formula, symmetry, case, method, remark, result, lab value
Ba2ZrGeO6, P4/mmm, -, GW (G0W0@HSE06), -, calculated Eg (direct) 5.839 eV; median energy of optical transitions 11.82 eV, -
CsYbF3, Pm-3m, -, DFT (r2SCAN), 4f levels left out, calculated Eg (direct) 8.254 eV, -
ZrSn2S4Se2, C2/m, -, TASK, -, calculated Eg (direct) 1.430 eV, -
Si2C3, C2/m, -, hybrid DFT (HSE06), -, calculated Eg (direct) 2.584 eV, -
C4H7BrINS2, Cc, under uniaxial strain of -3% in the [100] direction, M08-HX, -, calculated Eg (direct) 5.974 eV, -
BaTeF6, C2, -, AM05, -, calculated Eg (direct) 4.643 eV, -
CaNiCl4, I4/mcm, -, hybrid DFT (HSE06), -, calculated Eg (direct) 3.111 eV, -
C22H10Cl4N2, P-1, P = 1.5 GPa, GW (G0W0@r2SCAN), -, calculated Eg (direct) 3.113 eV, -
NaInHfF6, P312, "(10-10) biaxial strain, ε∥ = +3%, ε⊥ = 0", DFT (r2SCAN), -, calculated Eg (direct) 4.788 eV, -
In4Al3Sb7, R3m, "R3m-ordered, unlike-pair fraction 14%", hybrid DFT (HSE06), -, calculated Eg (direct) 0.878 eV; relative energy vs. the R3m ordering with 29% heteroatomic pairs 0.586 meV atom⁻¹, -
MgTe, P42/mnm, -1% uniaxial strain along [100], vdW-DF-C09, -, calculated Eg (direct) 2.515 eV, unstrained MgTe (F-43m): band gap = 3.67 eV (2 K)
SrLa2Te2F4, I4/mmm, under uniaxial strain of -1% in the [001] direction, HSE12s, -, calculated Eg (direct) 1.321 eV, -
ZrSnPtS6, P-31c, -, sX-LDA, -, calculated Eg (direct) 1.806 eV, -
Kr, Fm-3m, at 4 GPa, rVV10, -, calculated Eg (direct) 7.136 eV, "Kr (solid, Fm-3m) at ambient pressure: band gap = 11.6 eV (single crystal)"
KNaPH, P3m1, -1.5% uniaxial strain along [11-20], HSEsol, -, calculated Eg (direct) 2.060 eV; directionally averaged hole effective mass (harmonic mean) 0.959 mₑ, -
AuZnI3, C2/m, -, GW (G0W0@r2SCAN), doubtful: the cell's symmetry or starting geometry may have kept it from a lower structure, calculated Eg (direct) 2.246 eV; median energy of optical transitions 6.682 eV, -
Os2Sb2TeS, P-1, "-3.6% uniaxial strain along [010], other dimensions held", hybrid DFT (HSE06), -, calculated Eg (direct) 1.445 eV, -
X2-Sc2SiO5, -, biaxially strained by +1.5% in the (001) plane, GW (G0W0@r2SCAN), -, calculated Eg (direct) 7.071 eV, -
oxammite (C2H10N2O5), -, P = 2 GPa, TASK, -, calculated Eg (direct) 4.193 eV, -
ilmenite-type CuVO3, R-3, under uniaxial strain of +4.5% in the [0001] direction, GLLB-SC, -, calculated Eg (direct) 1.488 eV, -
Ba2BiBr, R-3m, biaxially strained by -2% in the (0001) plane, hybrid DFT (HSE06), -, calculated Eg (direct) 1.484 eV; strain energy 4.341 meV atom⁻¹; mean biaxial stress (tension positive) -0.857 GPa, -
Mo4SSe3Te4, Cm, -, rev-vdW-DF2, -, calculated Eg (direct) 0.972 eV, -
LiCoC4O4, P-43m, P = 8 GPa, hybrid DFT (HSE06), -, calculated Eg (direct) 5.633 eV, -
Ca2Cu2ZnO2S2, I4/mmm, +3% biaxial strain in the (100) plane, SCAN, -, calculated Eg (direct) 1.257 eV, -